Calculated properties

At the r2SCAN level, Mn1 Se4 Ti1 V1 (space group P1) shows a largest spin moment on one atom of 4.344 μB.
At the LDA level, a neutral Zn monovacancy (site 3 of 4) in Mg3 S2 Se5 Zn4 (space group R3m) (42-atom supercell) shows a largest spin moment on one atom of 0.000 μB.
According to PBEsol, substitutional Mo on the Al site (site 1 of 3) in Al4 C1 O4 (space group Cmc21) (sublattice concentration 1/24) (remark: doubtful) has a largest spin moment on one atom of 0.459 μB.
At the r2SCAN+rVV10 level, a (11-20) slab of As1 Co1 O6 Sr1 (space group P312) (d_slab = 4.9 Å) shows a largest spin moment on one atom of 1.160 μB.
At the HISS level, La2FeZnO6 (space group R-3) shows a largest spin moment on one atom of 2.080 μB.
According to PBEsol, a (0001) slab of Co1 Mg1 O3 (space group R-3) (d_slab = 9.0 Å) has a largest spin moment on one atom of 0.675 μB.
According to HSE03, Cu1 F6 Li1 Na1 (space group P312) has a largest spin moment on one atom of 0.838 μB.
At the PBEsol level, a neutral vanadium monovacancy in O5 Ta1 V1 (space group P4/nmm) (28-atom supercell) (remark: doubtful) shows a largest spin moment on one atom of 0.896 μB.
According to PBEsol+U, a (001) slab of Cu1 F6 Zr1 (space group C2/m) (d_slab = 12.4 Å) has a largest spin moment on one atom of 0.831 μB.
According to LDA+U+SOC, Cl3 Pu1 (space group P63/m) has a largest spin moment on one atom of 4.543 μB and a largest orbital moment on one atom, in size of 3.615 μB.
In experiments on F2 Fe1 (rutile, P42/mnm), the ordered moment is 3.93 μB (single crystal, for Fe, high-energy nonresonant magnetic x-ray diffraction). According to PBEsol, F2 Fe1 (space group Pa-3) has a largest spin moment on one atom of 3.547 μB.
According to r2SCAN+rVV10, a (001) slab of Rb2 Se5 V1 (space group C2) (d_slab = 14.8 Å) (remark: not the ground state) has a largest spin moment on one atom of 0.072 μB.
According to HSE06, a 2D sheet of Mn2 Ni1 O8 (space group P-3) (3 layers thick) has a largest spin moment on one atom of 1.635 μB.
At the PBEsol level, O6 Ti2 V1 (space group P42/mnm) shows a largest spin moment on one atom of 0.713 μB.
At the r2SCAN level, Cl2 Co3 O10 Se4 (space group C2/m) shows a largest spin moment on one atom of 2.638 μB.
According to HSE06, a 2D sheet of Cr1 I1 Se1 (space group Pmmn) (2 layers thick) has a largest spin moment on one atom of 3.137 μB.
At the r2SCAN level, N substituting for O (4-fold site) in In6WO12 (space group R-3) (8.33% N) (remark: doubtful) shows a largest spin moment on one atom of 0.578 μB.
According to LDA, Ba1 Cu1 F6 Ni1 (space group C2) has a largest spin moment on one atom of 1.738 μB.
According to r2SCAN+rVV10, Cr1 Rb1 Se4 Sn1 (space group Pm) has a largest spin moment on one atom of 3.030 μB.
At the BLYP level, F6 Ir1 Zn1 (space group R-3) shows a largest spin moment on one atom of 0.656 μB.
At the HISS level, substitutional Pt on the Cd site in černýite (Cu2CdSnS4) (sublattice concentration 1/4) shows a largest spin moment on one atom of 0.874 μB.
At the HSE06 level, F6 Re1 Sr1 (space group Fm-3m) shows a largest spin moment on one atom of 1.811 μB.
According to PBEsol+SOC, the (010) surface of LaYCo2 (space group Amm2) (4.0 Å film) has a largest spin moment on one atom of 1.177 μB and a largest orbital moment on one atom, in size of 0.087 μB.
At the LDA level, Cl6 Mo1 Na3 (space group P-31c) shows a largest spin moment on one atom of 2.497 μB.
At the HSE06 level, a thin film exposing the (11-20) face of Ce1 Cu2 Li1 P2 (thickness t ≈ 8 Å) shows a largest spin moment on one atom of 0.975 μB.
At the MS1 level, substitutional Mg on the Cu site in Cu1 H2 K1 (space group I-42d) (sublattice concentration 1/8) shows a largest spin moment on one atom of 0.033 μB.
According to r2SCAN, CsK2CoO2 (space group I4/mmm) has a largest spin moment on one atom of 1.754 μB.
At the HSE06 level, Fe1 Nb2 S5 Te1 (space group Cm) shows a largest spin moment on one atom of 2.625 μB.
At the r2SCAN+rVV10 level, I substituting for Se (next to 3 Ti) in TiSn2S2Se4 (space group P-3m1) (1 in 16) shows a largest spin moment on one atom of 0.290 μB.
According to HSE12s, a (11-20) slab of Mn2 O6 Pb1 (space group P-31m) (d_slab = 9.8 Å) (remark: not the ground state) has a largest spin moment on one atom of 2.776 μB.
At the TASK level, a neutral Cu interstitial in LiBH4 (space group Ama2) (48-atom cell) shows a largest spin moment on one atom of 0.164 μB.
According to optPBE-vdW, Na2ZnFeF6 (space group Amm2) has a largest spin moment on one atom of 3.646 μB.